Relaxed structures from a DFT study of interstitial W in Bi2Te3 (R-3m)

They can include metastable forms and reference structures, such as a clean host or a free molecule. Learned potentials proposed many of the starting structures, and made any amorphous part.

A periodic cell (Bi20Te30W), relaxed in r2SCAN+rVV10 with forces of up to 0.12 eV/Å left:
51
Lattice="-10.9873 3.8061 0 -2.1975 6.3435 -10.4599 -2.1975 -8.8809 -10.4599" pbc="T T T"
Te -15.366 1.285 -20.893
Bi -13.18 -0.084 -18.872
Bi -8.753 0.067 -18.875
Te -6.575 -1.31 -17.162
Te -13.212 2.496 -17.188
Te -10.955 -1.275 -17.109
Te -4.41 -2.504 -14.362
Te -10.961 1.337 -14.365
Te -13.163 -2.488 -14.298
Te -8.766 -2.524 -14.334
Te -6.66 1.322 -14.323
Te -13.166 5.106 -14.344
Bi -8.817 -0.052 -12.582
Bi -4.466 -0.005 -12.599
Bi -13.173 0.077 -12.617
Bi -10.983 3.811 -12.61
Bi -13.144 7.533 -12.603
Bi -6.601 -3.767 -12.54
Bi -10.964 -3.746 -12.499
Bi -6.709 3.716 -12.435
Te -2.286 -1.275 -10.665
Te -11.007 -1.302 -10.575
Te -4.466 2.568 -10.581
Te -8.784 -5.074 -10.466
Te -4.371 -4.997 -10.503
Te -6.584 -1.258 -10.521
Te -8.876 2.478 -10.408
Te -11.025 6.253 -10.39
Te -6.554 6.329 -10.422
Bi -2.186 -6.492 -8.577
Bi -6.702 1.265 -8.569
Bi -8.786 -2.498 -8.43
Bi -2.385 1.038 -8.362
Bi -11.295 1.313 -8.399
Bi -4.366 4.979 -8.358
Bi -4.099 -2.405 -8.28
Bi -8.748 5.114 -8.344
Te -8.88 0.05 -6.762
Te -6.558 -3.767 -6.702
Te -6.582 3.693 -6.68
Te -2.173 3.653 -6.665
Te -2.142 -3.902 -6.354
W -1.938 -1.147 -6.401
Te -4.466 0.058 -6.368
Te -10.735 3.924 -6.059
Te -6.615 -1.21 -3.816
Te -8.711 2.497 -3.751
Te -4.383 2.591 -3.751
Te -2.292 -1.234 -3.723
Bi -6.582 1.226 -1.968
Bi -2.2 1.451 -1.962

A periodic cell (Bi20Te30W, charge +1, atomic moments summing to 0.9 μB), relaxed in r2SCAN+rVV10 with forces of up to 0.10 eV/Å left:
51
Lattice="-10.9873 3.8061 0 -2.1975 6.3435 -10.4599 -2.1975 -8.8809 -10.4599" pbc="T T T"
Bi -13.167 -0.006 -18.889
Bi -8.739 0.003 -18.879
Te -13.213 2.546 -17.179
Te -6.599 -1.285 -17.107
Te -10.977 -1.24 -17.108
Te -8.748 2.575 -16.967
Te -13.183 -2.53 -14.29
Te -8.8 -2.453 -14.321
Te -4.384 -2.435 -14.294
Te -11.026 1.359 -14.343
Te -13.15 5.14 -14.291
Te -6.524 1.407 -14.247
Bi -6.6 -3.745 -12.595
Bi -13.221 0.008 -12.609
Bi -8.86 0.026 -12.571
Bi -11.007 3.778 -12.561
Bi -10.994 -3.761 -12.506
Bi -4.324 0.07 -12.464
Bi -13.176 7.593 -12.535
Bi -6.518 3.916 -12.438
Te -4.418 -5.111 -10.579
Te -6.636 -1.207 -10.566
Te -2.213 -8.845 -10.452
Te -8.762 -5.07 -10.485
Te -10.958 -1.245 -10.482
Te -13.173 2.544 -10.515
Te -11.011 6.361 -10.454
Te -4.343 2.515 -10.376
Te -8.794 2.574 -10.432
Te -6.563 6.419 -10.36
Bi -2.251 -6.416 -8.48
Bi -4.466 -2.603 -8.523
Bi -6.66 1.244 -8.478
Bi -8.793 -2.474 -8.406
Bi -10.963 1.341 -8.383
Bi -2.122 1.281 -8.373
Bi -8.747 5.108 -8.333
Bi -4.38 5.054 -8.348
Te -2.32 -3.786 -6.668
Te -4.457 -0.117 -6.705
Te -8.823 -0.021 -6.654
Te -6.595 3.745 -6.648
Te -10.936 3.757 -6.599
Te -2.183 3.758 -6.622
W -4.394 -2.516 -5.221
Te -2.224 -1.255 -3.981
Te -6.481 -1.238 -3.818
Te -8.754 2.572 -3.762
Te -4.383 2.589 -3.83
Bi -2.24 1.301 -2.063
Bi -6.535 1.381 -1.997

A periodic cell (Bi38Te57W, charge +3, atomic moments summing to 2.5 μB), relaxed in r2SCAN+rVV10:
96
Lattice="-4.3949 10.1496 -10.4599 -15.3822 3.8061 0 -4.3949 12.687 10.4599" pbc="T T T"
Bi -17.629 12.657 -8.761
Bi -13.177 12.73 -8.449
Bi -8.81 12.682 -8.435
Te -4.252 7.67 -6.75
Te -11.015 11.402 -6.751
Te -15.514 11.47 -6.767
Te -17.582 15.048 -6.776
Te -6.623 11.417 -6.725
Te -13.169 15.208 -6.691
Te -8.782 15.181 -6.696
W -17.574 12.68 -5.224
Te -6.594 6.34 -3.77
Te -10.98 6.355 -3.775
Te -8.807 17.733 -3.759
Te -13.132 10.124 -3.734
Te -8.75 10.132 -3.711
Te -4.254 10.08 -3.697
Te -17.563 10.298 -3.694
Te -15.502 13.877 -3.717
Te -10.968 13.936 -3.698
Te -6.551 13.901 -3.735
Te -17.569 17.806 -3.725
Te -13.176 17.757 -3.7
Bi -13.18 5.071 -2.089
Bi -8.802 5.06 -2.101
Bi -6.575 16.463 -2.11
Bi -8.794 20.286 -2.104
Bi -4.468 5.098 -2.038
Bi -6.589 8.813 -2.003
Bi -15.244 8.881 -1.983
Bi -10.953 8.85 -2.027
Bi -13.093 12.616 -1.996
Bi -8.734 12.654 -2.026
Bi -19.678 16.545 -1.999
Bi -10.973 16.483 -2.002
Bi -15.387 16.573 -1.998
Bi -17.552 20.349 -2.029
Bi -13.138 20.296 -2.016
Bi -17.515 12.69 -1.717
Te -10.959 3.823 -0.058
Te -21.973 22.774 -0.082
Te -6.609 3.82 -0.005
Te -2.181 3.796 0.015
Te -13.188 7.596 -0.021
Te -8.758 7.573 0.006
Te -11.004 11.41 -0.023
Te -6.562 11.373 -0.007
Te -13.197 15.201 -0.009
Te -8.76 15.233 0.036
Te -19.769 19.019 0.004
Te -15.387 18.994 -0.033
Te -10.951 19.027 0.01
Te -13.149 22.812 0.025
Te -17.592 22.855 0.011
Te -4.408 7.572 0.054
Te -15.33 11.383 0.074
Te -17.565 15.256 0.077
Bi -15.506 6.315 1.978
Bi -10.903 6.297 2.04
Bi -11.012 13.931 2.018
Bi -6.599 13.88 2.034
Bi -13.171 17.742 2.001
Bi -8.764 17.652 1.998
Bi -19.859 21.493 2.008
Bi -15.422 21.571 2.024
Bi -11.057 21.607 2.005
Bi -6.565 6.33 2.093
Bi -17.569 10.122 2.083
Bi -13.161 10.087 2.088
Bi -8.748 10.135 2.055
Bi -4.381 10.139 2.083
Bi -15.358 13.942 2.096
Bi -17.576 17.766 2.106
Te -15.372 8.815 3.738
Te -10.942 8.822 3.736
Te -8.799 12.662 3.728
Te -6.583 16.423 3.732
Te -10.969 16.471 3.705
Te -17.605 20.325 3.736
Te -13.186 20.29 3.699
Te -6.592 8.87 3.769
Te -13.152 12.643 3.754
Te -17.56 12.661 3.766
Te -19.764 16.471 3.766
Te -15.341 16.494 3.75
Te -15.373 11.418 6.697
Te -10.96 11.416 6.736
Te -6.61 11.429 6.699
Te -17.575 15.218 6.687
Te -13.165 15.204 6.696
Te -8.821 15.257 6.722
Te -19.771 19.067 6.715
Bi -15.377 13.942 8.381
Bi -11.006 13.94 8.413
Bi -6.602 13.988 8.362
Te -4.432 12.696 10.377

A periodic cell (Bi20Te30W, charge +2, atomic moments summing to 1.6 μB), relaxed in r2SCAN+rVV10 with forces of up to 0.12 eV/Å left:
51
Lattice="-10.9873 3.8061 0 -2.1975 6.3435 -10.4599 -2.1975 -8.8809 -10.4599" pbc="T T T"
Bi -13.242 0.003 -18.874
Bi -8.764 0.017 -18.856
Te -6.593 -1.303 -17.173
Te -11.028 -1.274 -17.149
Te -13.21 2.43 -17.029
Te -8.759 2.466 -17.023
Te -8.757 -2.595 -14.604
Te -13.246 -2.465 -14.367
Te -11.04 1.365 -14.372
Te -4.346 -2.507 -14.297
Te -6.528 1.324 -14.301
Te -8.799 5.111 -14.27
Te -13.23 5.089 -14.24
Bi -11.298 -3.955 -12.648
Bi -8.834 0.341 -12.605
Bi -6.339 -4.013 -12.541
Bi -13.127 0.004 -12.537
Bi -4.445 -0.047 -12.509
Bi -11.034 3.851 -12.512
Bi -6.592 3.852 -12.514
Bi -13.243 7.568 -12.513
W -8.799 -2.527 -12.075
Te -8.803 -4.93 -10.528
Te -10.838 -1.326 -10.504
Te -6.75 -1.333 -10.504
Te -2.207 -1.318 -10.465
Te -4.454 2.493 -10.455
Te -10.993 6.35 -10.484
Te -6.642 6.379 -10.5
Te -4.272 -5.142 -10.394
Te -8.81 2.587 -10.413
Te -2.29 6.317 -10.444
Bi -2.158 -6.383 -8.394
Bi -4.387 -2.602 -8.393
Bi -6.654 1.236 -8.354
Bi -2.234 1.233 -8.443
Bi -10.982 1.281 -8.368
Bi -4.456 5.027 -8.45
Bi -8.815 5.085 -8.405
Bi -8.776 -2.544 -8.146
Te -2.224 -3.839 -6.669
Te -4.432 -0.056 -6.678
Te -11.034 3.773 -6.661
Te -2.259 3.762 -6.722
Te -6.652 3.739 -6.641
Te -8.84 -0.009 -6.529
Te -8.847 2.496 -3.899
Te -4.41 2.505 -3.927
Te -2.202 -1.249 -3.83
Bi -2.259 1.243 -2.127
Bi -6.629 1.27 -2.118

A periodic cell (Bi20Te30W, charge -2, atomic moments summing to 1.4 μB), relaxed in r2SCAN+rVV10:
51
Lattice="-10.9873 3.8061 0 -2.1975 6.3435 -10.4599 -2.1975 -8.8809 -10.4599" pbc="T T T"
Bi -13.201 0.042 -18.87
Bi -8.796 0.037 -18.844
Te -6.539 -1.267 -17.204
Te -11.018 -1.191 -17.066
Te -13.193 2.47 -17.058
Te -8.754 2.492 -17.009
Te -8.697 -2.51 -14.83
Te -13.226 -2.419 -14.415
Te -4.363 -2.506 -14.277
Te -10.993 1.337 -14.305
Te -6.534 1.309 -14.266
Te -8.802 5.083 -14.258
Te -13.239 5.054 -14.201
Bi -6.465 -4.011 -12.561
Bi -11.199 -3.921 -12.629
Bi -13.14 -0.029 -12.556
Bi -4.472 -0.077 -12.478
Bi -8.796 0.228 -12.479
Bi -11.031 3.795 -12.499
Bi -6.598 3.827 -12.482
Bi -13.203 7.588 -12.496
W -8.831 -2.566 -12.271
Te -8.804 -4.968 -10.524
Te -6.749 -1.387 -10.541
Te -10.819 -1.349 -10.512
Te -11.002 6.373 -10.484
Te -6.639 6.406 -10.498
Te -4.263 -5.138 -10.359
Te -2.202 -1.323 -10.44
Te -4.479 2.474 -10.422
Te -2.367 6.259 -10.405
Te -8.805 2.71 -10.298
Bi -2.177 -6.34 -8.46
Bi -4.444 5.064 -8.461
Bi -4.408 -2.577 -8.382
Bi -10.959 1.231 -8.392
Bi -2.222 1.251 -8.431
Bi -8.795 5.074 -8.365
Bi -6.668 1.249 -8.337
Bi -8.795 -2.554 -8.243
Te -2.224 -3.844 -6.68
Te -11.037 3.757 -6.661
Te -2.254 3.789 -6.726
Te -4.431 -0.041 -6.645
Te -6.706 3.722 -6.567
Te -8.857 -0.052 -6.514
Te -4.443 2.468 -4.008
Te -8.857 2.421 -3.93
Te -2.209 -1.235 -3.812
Bi -2.23 1.289 -2.153
Bi -6.629 1.288 -2.149

A periodic cell (Bi38Te57W, charge -2, atomic moments summing to 1.6 μB), relaxed in r2SCAN+rVV10:
96
Lattice="-4.3949 10.1496 -10.4599 -15.3822 3.8061 0 -4.3949 12.687 10.4599" pbc="T T T"
Te -4.396 10.146 -10.457
Bi -8.808 12.653 -8.45
Bi -17.603 12.686 -8.431
Bi -13.232 12.68 -8.424
Te -4.391 7.543 -6.763
Te -10.996 11.405 -6.75
Te -6.581 11.401 -6.766
Te -17.573 15.25 -6.769
Te -13.195 15.243 -6.763
Te -8.808 15.232 -6.783
Te -15.4 11.381 -6.744
Te -6.6 6.291 -3.766
Te -8.817 10.146 -3.817
Te -4.374 10.137 -3.797
Te -11.05 14.011 -3.801
Te -6.587 14.009 -3.793
Te -17.552 17.814 -3.762
Te -10.979 6.331 -3.716
Te -17.581 10.157 -3.727
Te -13.19 10.154 -3.749
Te -15.396 13.963 -3.744
Te -13.252 17.771 -3.719
Te -8.741 17.758 -3.713
Bi -10.96 8.899 -2.059
Bi -6.583 8.895 -2.129
Bi -17.539 12.696 -2.052
Bi -8.792 12.709 -2.131
Bi -19.776 16.488 -2.11
Bi -13.157 5.092 -1.99
Bi -8.762 5.159 -1.959
Bi -4.386 5.192 -1.967
Bi -15.361 8.924 -2.007
Bi -13.106 12.661 -2.014
Bi -15.482 16.449 -2.027
Bi -10.95 16.474 -2.011
Bi -6.566 16.489 -2.017
Bi -13.291 20.193 -1.981
Bi -8.722 20.268 -1.987
Bi -17.664 20.269 -1.94
Te -6.623 11.421 -0.249
Te -10.963 11.419 -0.09
Te -8.819 15.188 -0.081
Te -10.988 3.824 0.025
Te -2.208 3.834 -0.009
Te -13.175 7.636 -0.017
Te -8.776 7.661 -0.036
Te -4.446 7.657 -0.036
Te -15.384 11.442 -0.019
Te -17.638 15.209 -0.035
Te -13.165 15.205 -0.003
Te -19.816 18.97 -0.001
Te -15.433 18.984 0.032
Te -10.981 19.021 -0.008
Te -21.975 22.821 0.018
Te -17.552 22.819 0.048
Te -13.172 22.832 0.016
Te -6.598 3.863 0.055
Bi -11.079 13.946 1.896
Bi -6.619 6.347 1.959
Bi -15.39 6.356 2.005
Bi -10.968 6.445 2.039
Bi -17.63 10.231 2.029
Bi -13.129 10.156 2.035
Bi -15.508 13.938 2.021
Bi -17.722 17.68 2.011
Bi -13.22 17.744 2.024
Bi -8.768 17.66 2.024
Bi -19.839 21.476 2.049
Bi -15.411 21.541 2.019
Bi -10.995 21.524 1.998
Bi -4.729 10.292 2.188
Bi -8.475 10.37 2.242
Bi -6.674 13.586 2.201
Te -15.385 8.914 3.674
Te -10.939 8.94 3.729
Te -17.651 12.716 3.721
Te -13.205 12.711 3.672
Te -11.004 16.422 3.676
Te -6.594 16.381 3.723
Te -15.412 16.486 3.689
Te -17.585 20.243 3.696
Te -13.176 20.262 3.718
W -6.521 11.422 4.092
Te -8.956 12.808 4.065
Te -6.507 8.653 4.165
Te -19.511 16.513 4.233
Te -15.375 11.443 6.766
Te -11.03 11.408 6.771
Te -6.627 11.416 6.808
Te -17.504 15.205 6.805
Te -13.178 15.233 6.776
Te -8.795 15.264 6.768
Te -19.77 19.066 6.769
Bi -10.971 13.931 8.409
Bi -15.304 13.968 8.505
Bi -6.605 14.06 8.469

A periodic cell (Bi38Te57W, charge -2, atomic moments summing to 1.4 μB), relaxed in r2SCAN+rVV10 with forces of up to 0.11 eV/Å left:
96
Lattice="-4.3949 10.1496 -10.4599 -15.3822 3.8061 0 -4.3949 12.687 10.4599" pbc="T T T"
Bi -17.64 12.718 -8.471
Bi -13.188 12.696 -8.371
Bi -8.799 12.722 -8.325
Te -17.602 15.257 -6.802
Te -4.412 7.619 -6.734
Te -15.493 11.464 -6.734
Te -6.492 11.458 -6.745
Te -13.239 15.261 -6.719
Te -11.13 11.419 -6.554
Te -8.659 15.206 -6.646
Te -13.434 10.073 -4.352
Te -8.67 10.301 -3.868
Te -10.978 6.281 -3.829
Te -17.625 10.168 -3.789
Te -15.436 14.011 -3.778
Te -10.87 14.041 -3.829
Te -6.608 6.36 -3.746
Te -4.345 10.162 -3.703
Te -6.529 13.979 -3.672
Te -17.566 17.814 -3.663
Te -13.162 17.793 -3.693
Te -8.756 17.794 -3.685
Bi -13.157 5.128 -2.078
Bi -10.736 8.841 -2.146
Bi -6.556 8.92 -2.091
Bi -8.778 12.701 -2.061
Bi -13.112 12.934 -2.09
Bi -8.795 5.064 -2.043
Bi -4.394 5.098 -2.045
Bi -15.581 8.74 -2.043
Bi -17.506 12.679 -2.042
Bi -19.744 16.512 -1.966
Bi -15.36 16.539 -2.023
Bi -10.927 16.515 -2.037
Bi -6.555 16.501 -1.97
Bi -8.769 20.327 -1.967
Bi -17.537 20.339 -1.926
Bi -13.16 20.336 -1.948
W -13.156 10.163 -1.806
Te -15.401 3.868 -0.05
Te -13.158 7.79 -0.098
Te -15.215 11.302 -0.078
Te -11.074 11.374 -0.083
Te -11.006 3.848 -0.003
Te -6.608 3.795 0.047
Te -4.392 7.594 -0.009
Te -6.61 11.417 -0.002
Te -17.555 15.161 -0.01
Te -8.808 15.224 0.035
Te -19.784 19.022 0.045
Te -10.994 19.037 0.045
Te -21.984 22.829 0.038
Te -13.198 22.845 0.027
Te -2.407 3.713 0.11
Te -8.644 7.549 0.122
Te -15.373 19.058 0.062
Te -17.593 22.854 0.073
Te -13.178 15.407 0.16
Bi -15.395 6.392 1.947
Bi -6.639 6.347 2.049
Bi -10.997 6.371 1.975
Bi -17.606 10.106 2.029
Bi -8.839 10.118 2.009
Bi -4.419 10.119 1.996
Bi -15.381 13.894 1.971
Bi -11.037 13.933 2.025
Bi -17.594 17.738 2.035
Bi -6.632 13.935 2.055
Bi -13.229 17.719 2.106
Bi -8.827 17.744 2.062
Bi -19.784 21.574 2.103
Bi -11.031 21.575 2.074
Bi -13.2 10.136 2.176
Bi -15.354 21.639 2.165
Te -6.621 8.896 3.716
Te -17.584 12.662 3.699
Te -8.825 12.655 3.727
Te -15.421 16.386 3.719
Te -19.788 16.453 3.713
Te -10.957 8.839 3.779
Te -15.383 8.856 3.771
Te -13.203 12.695 3.784
Te -10.996 16.446 3.764
Te -6.618 16.467 3.759
Te -17.573 20.238 3.78
Te -13.156 20.456 3.847
Te -19.777 18.969 6.64
Te -8.821 15.23 6.739
Te -15.366 11.442 6.81
Te -10.986 11.434 6.802
Te -6.597 11.413 6.766
Te -17.571 15.22 6.78
Te -13.184 15.222 6.782
Bi -6.56 13.958 8.426
Bi -15.363 13.971 8.512
Bi -10.939 13.985 8.504

A periodic cell (Bi20Te30W, charge -1, atomic moments summing to 0.7 μB), relaxed in r2SCAN+rVV10 with forces of up to 0.14 eV/Å left:
51
Lattice="-10.9873 3.8061 0 -2.1975 6.3435 -10.4599 -2.1975 -8.8809 -10.4599" pbc="T T T"
Bi -13.205 0.041 -18.873
Bi -8.793 0.029 -18.843
Te -6.556 -1.291 -17.188
Te -11.039 -1.178 -17.081
Te -13.177 2.456 -17.044
Te -8.758 2.487 -17.012
Te -8.776 -2.561 -14.789
Te -13.23 -2.429 -14.396
Te -4.361 -2.507 -14.282
Te -10.992 1.323 -14.295
Te -6.54 1.313 -14.268
Te -8.802 5.085 -14.264
Te -13.232 5.065 -14.213
Bi -11.214 -3.921 -12.601
Bi -13.142 -0.019 -12.556
Bi -6.426 -4.025 -12.54
Bi -4.47 -0.07 -12.498
Bi -8.799 0.248 -12.467
Bi -11.032 3.806 -12.5
Bi -6.6 3.832 -12.489
Bi -13.207 7.591 -12.502
W -8.79 -2.553 -12.274
Te -8.793 -4.965 -10.532
Te -6.746 -1.376 -10.525
Te -10.816 -1.349 -10.531
Te -11.006 6.372 -10.489
Te -6.646 6.406 -10.491
Te -2.21 -1.317 -10.447
Te -4.469 2.472 -10.434
Te -2.36 6.278 -10.417
Te -4.251 -5.155 -10.335
Te -8.81 2.721 -10.293
Bi -4.439 5.053 -8.469
Bi -2.16 -6.358 -8.446
Bi -4.404 -2.595 -8.384
Bi -2.231 1.246 -8.445
Bi -10.974 1.27 -8.376
Bi -8.796 5.093 -8.383
Bi -6.675 1.241 -8.35
Bi -8.784 -2.566 -8.228
Te -2.219 -3.852 -6.679
Te -4.436 -0.052 -6.666
Te -11.033 3.756 -6.663
Te -2.253 3.783 -6.736
Te -6.675 3.726 -6.619
Te -8.853 -0.051 -6.543
Te -4.443 2.498 -3.985
Te -8.85 2.446 -3.909
Te -2.216 -1.233 -3.813
Bi -6.633 1.279 -2.147
Bi -2.241 1.287 -2.147

A periodic cell (Bi38Te57W, charge -1, atomic moments summing to 0.7 μB), relaxed in r2SCAN+rVV10:
96
Lattice="-4.3949 10.1496 -10.4599 -15.3822 3.8061 0 -4.3949 12.687 10.4599" pbc="T T T"
Bi -17.637 12.735 -8.469
Bi -13.184 12.695 -8.392
Bi -8.783 12.732 -8.33
Te -15.482 11.473 -6.756
Te -17.585 15.265 -6.78
Te -4.407 7.625 -6.736
Te -6.501 11.447 -6.718
Te -13.226 15.25 -6.722
Te -11.101 11.424 -6.594
Te -8.651 15.21 -6.637
Te -13.352 10.156 -4.306
Te -8.673 10.29 -3.851
Te -10.966 6.28 -3.81
Te -17.622 10.195 -3.796
Te -15.42 14.019 -3.754
Te -10.899 14.033 -3.793
Te -6.591 6.369 -3.729
Te -4.337 10.172 -3.69
Te -6.535 13.981 -3.661
Te -17.575 17.81 -3.662
Te -13.17 17.801 -3.678
Te -8.764 17.807 -3.675
Bi -13.161 5.132 -2.069
Bi -10.699 8.815 -2.115
Bi -6.545 8.931 -2.066
Bi -8.774 5.064 -2.031
Bi -4.398 5.097 -2.03
Bi -15.617 8.734 -2.046
Bi -17.502 12.664 -2.045
Bi -8.779 12.704 -2.046
Bi -13.128 12.932 -2.028
Bi -19.743 16.514 -1.96
Bi -15.363 16.547 -2.007
Bi -10.935 16.526 -2.019
Bi -6.559 16.514 -1.971
Bi -8.776 20.342 -1.964
Bi -17.55 20.34 -1.937
Bi -13.172 20.339 -1.944
W -13.166 10.103 -1.817
Te -13.166 7.785 -0.082
Te -15.199 11.282 -0.088
Te -11.089 11.352 -0.098
Te -6.587 3.809 0.049
Te -15.406 3.881 -0.032
Te -11.004 3.86 -0.001
Te -4.38 7.603 0.003
Te -6.606 11.422 0.011
Te -17.549 15.184 0.023
Te -8.802 15.224 0.035
Te -10.998 19.047 0.048
Te -21.99 22.845 0.036
Te -13.21 22.847 0.047
Te -2.387 3.72 0.129
Te -8.621 7.539 0.135
Te -19.785 19.034 0.052
Te -15.39 19.062 0.069
Te -17.6 22.852 0.067
Te -13.183 15.424 0.158
Bi -15.404 6.391 1.988
Bi -10.981 6.378 1.994
Bi -17.61 10.117 2.045
Bi -8.814 10.116 2.03
Bi -4.409 10.134 2.007
Bi -15.364 13.91 1.997
Bi -11.025 13.947 2.022
Bi -17.602 17.722 2.025
Bi -8.818 17.754 2.048
Bi -6.617 6.347 2.069
Bi -6.629 13.941 2.063
Bi -13.22 17.76 2.107
Bi -19.802 21.578 2.085
Bi -15.374 21.625 2.137
Bi -11.025 21.583 2.074
Bi -13.199 10.12 2.216
Te -6.614 8.902 3.731
Te -17.576 12.672 3.706
Te -8.826 12.663 3.729
Te -15.407 16.399 3.724
Te -10.992 16.449 3.747
Te -19.792 16.455 3.729
Te -17.597 20.237 3.745
Te -10.938 8.848 3.8
Te -15.392 8.864 3.798
Te -13.178 12.701 3.789
Te -6.624 16.475 3.759
Te -13.167 20.442 3.832
Te -19.799 18.951 6.648
Te -15.374 11.45 6.808
Te -10.988 11.444 6.805
Te -6.609 11.42 6.773
Te -17.576 15.234 6.783
Te -13.179 15.22 6.786
Te -8.827 15.236 6.754
Bi -6.576 13.958 8.432
Bi -15.364 13.984 8.507
Bi -10.95 13.983 8.515

A periodic cell (Bi20Te30W, charge +1, atomic moments summing to 0.8 μB), relaxed in r2SCAN+rVV10 with forces of up to 0.14 eV/Å left:
51
Lattice="-10.9873 3.8061 0 -2.1975 6.3435 -10.4599 -2.1975 -8.8809 -10.4599" pbc="T T T"
Bi -13.227 0.013 -18.867
Bi -8.787 0.029 -18.848
Te -6.582 -1.279 -17.192
Te -11.031 -1.184 -17.1
Te -13.232 2.471 -17.06
Te -8.761 2.5 -17.024
Te -8.731 -2.633 -14.69
Te -13.237 -2.446 -14.386
Te -4.338 -2.497 -14.305
Te -11.008 1.349 -14.339
Te -6.555 1.309 -14.254
Te -8.788 5.097 -14.259
Te -13.234 5.076 -14.222
Bi -6.346 -4.005 -12.582
Bi -11.288 -3.949 -12.646
Bi -13.124 -0.002 -12.554
Bi -4.467 -0.049 -12.497
Bi -8.845 0.282 -12.477
Bi -11.027 3.825 -12.509
Bi -6.601 3.83 -12.487
Bi -13.223 7.567 -12.505
W -8.801 -2.582 -12.196
Te -8.807 -4.941 -10.551
Te -6.774 -1.353 -10.531
Te -10.829 -1.342 -10.539
Te -2.2 -1.314 -10.456
Te -10.987 6.368 -10.469
Te -6.635 6.402 -10.485
Te -4.297 -5.127 -10.415
Te -4.457 2.481 -10.437
Te -2.316 6.295 -10.417
Te -8.806 2.709 -10.317
Bi -4.447 5.04 -8.457
Bi -2.159 -6.369 -8.431
Bi -4.394 -2.589 -8.397
Bi -6.666 1.229 -8.352
Bi -2.225 1.238 -8.443
Bi -10.977 1.287 -8.375
Bi -8.799 5.089 -8.381
Bi -8.774 -2.544 -8.176
Te -2.233 -3.836 -6.692
Te -4.424 -0.054 -6.674
Te -11.029 3.763 -6.66
Te -2.255 3.772 -6.726
Te -6.659 3.71 -6.642
Te -8.855 -0.028 -6.529
Te -8.848 2.446 -3.911
Te -4.401 2.48 -3.934
Te -2.206 -1.264 -3.814
Bi -2.243 1.241 -2.127
Bi -6.633 1.269 -2.121

A periodic cell (Bi38Te57W, charge +1, atomic moments summing to 0.8 μB), relaxed in r2SCAN+rVV10:
96
Lattice="-4.3949 10.1496 -10.4599 -15.3822 3.8061 0 -4.3949 12.687 10.4599" pbc="T T T"
Bi -17.611 12.726 -8.448
Bi -13.201 12.715 -8.444
Bi -8.769 12.715 -8.43
Te -4.401 7.634 -6.741
Te -15.402 11.456 -6.743
Te -11.002 11.475 -6.735
Te -6.558 11.455 -6.723
Te -8.714 15.246 -6.71
Te -17.567 15.263 -6.747
Te -13.199 15.263 -6.744
Te -13.138 10.116 -4.195
Te -10.97 6.263 -3.816
Te -17.673 10.236 -3.849
Te -8.681 10.243 -3.816
Te -15.421 14.03 -3.771
Te -10.933 14.028 -3.769
Te -6.599 6.367 -3.744
Te -4.345 10.187 -3.695
Te -6.588 13.982 -3.664
Te -17.596 17.811 -3.691
Te -13.176 17.799 -3.7
Te -8.779 17.812 -3.689
Bi -13.192 5.125 -2.051
Bi -4.412 5.097 -2.062
Bi -10.661 8.747 -2.141
Bi -15.672 8.777 -2.15
Bi -8.762 5.047 -2.043
Bi -6.524 8.914 -2.037
Bi -17.52 12.699 -2.044
Bi -8.801 12.714 -2.017
Bi -13.175 12.989 -2.006
Bi -19.756 16.527 -1.978
Bi -10.957 16.537 -2.011
Bi -6.583 16.527 -1.986
Bi -15.382 16.558 -2.019
Bi -17.572 20.342 -1.983
Bi -13.184 20.32 -1.989
Bi -8.789 20.338 -1.991
W -13.158 10.105 -1.724
Te -13.204 7.795 -0.066
Te -15.206 11.301 -0.07
Te -11.132 11.351 -0.07
Te -6.576 3.831 0.006
Te -15.381 3.871 -0.001
Te -11.001 3.864 -0.004
Te -4.361 7.609 -0.013
Te -6.609 11.421 0.009
Te -17.545 15.194 0.005
Te -8.808 15.223 0.024
Te -19.781 19.047 0.033
Te -15.387 19.066 0.039
Te -10.999 19.059 0.037
Te -21.975 22.864 0.025
Te -17.59 22.868 0.029
Te -13.195 22.863 0.02
Te -2.262 3.767 0.052
Te -8.689 7.569 0.05
Te -13.188 15.433 0.133
Bi -15.391 6.384 2.036
Bi -10.979 6.382 2.022
Bi -17.565 10.145 2.031
Bi -8.798 10.13 2.032
Bi -4.393 10.144 2.01
Bi -15.345 13.943 2.025
Bi -11.024 13.968 2.034
Bi -6.612 13.953 2.045
Bi -17.594 17.728 2.013
Bi -8.804 17.773 2.036
Bi -19.796 21.578 2.049
Bi -11.02 21.591 2.047
Bi -6.569 6.349 2.057
Bi -13.199 17.806 2.102
Bi -15.393 21.599 2.062
Bi -13.177 10.15 2.293
Te -6.597 8.909 3.723
Te -17.561 12.686 3.709
Te -8.812 12.673 3.715
Te -15.395 16.432 3.725
Te -19.776 16.468 3.719
Te -10.979 16.476 3.74
Te -6.605 16.493 3.738
Te -17.584 20.247 3.715
Te -15.408 8.877 3.823
Te -10.921 8.856 3.824
Te -13.172 12.736 3.83
Te -13.181 20.431 3.791
Te -19.803 18.958 6.64
Te -6.61 11.414 6.747
Te -13.183 15.219 6.74
Te -8.808 15.227 6.729
Te -15.396 11.448 6.774
Te -10.995 11.438 6.766
Te -17.588 15.248 6.764
Bi -6.603 13.941 8.418
Bi -15.378 13.983 8.459
Bi -10.976 13.971 8.458
